Computed values

Within PBE+D3(BJ), HfTe2 (hafnium telluride) (P-3m1, #164) (biaxially strained by -2% in the (0001) plane) is found to have a lattice parameter a of 3.811 Å and a cell parameter along the c axis of 6.645 Å. When unstrained HfTe2 (P-3m1) is measured, a = 3.951, c = 6.658 Å.
Within LAK, a CsSbO2(001) slab (C2/c, #15) (film thickness 4.7 Å) (remark: doubtful: it includes the strain energy of another functional's geometry) is found to have a surface formation energy of 0.3 J m-2.
Within HSE06, a (11-20)-oriented surface of LiScTe2 (lithium scandium telluride) (R3m, #160) (film thickness 4.6 Å) is found to have a CBM depth below vacuum of 3.5 eV.
A (11-20)-oriented surface of BaZrS3 (barium zirconium sulfide) (P3m1, #156) (film thickness 6.7 Å) was studied in PBEsol, where its average nearest-neighbor distance equals 2.526 Å, its extent of the slab's atomic coordinates along the surface normal equals 6.565 Å and its min. internuclear distance equals 2.301 Å.
A 2D sheet of ZnSiCl6 was studied in r2SCAN, where its CBM effective mass equals 2.63 m₀.
Within MACE-MPA-0 (machine-learned potential), a (010)-oriented surface of ScNbGa2Sb2 (scandium niobium gallium antimonide) (Amm2, #38) (film thickness 5.9 Å) is found to have a surface formation energy of 1.0 J m-2.
SrPtSb (strontium platinum antimonide) (P-6m2, #187) was studied in PET-MAD-S 1.6 (machine-learned potential), where its frequency of the highest optical mode at Γ in the computed cell equals 181.8 cm^-1.
A (11-20)-oriented surface of NaYF4 (sodium yttrium fluoride) (R-3m, #166) (film thickness 5.7 Å) was studied in vdW-DF, where its IP equals 8.0 eV.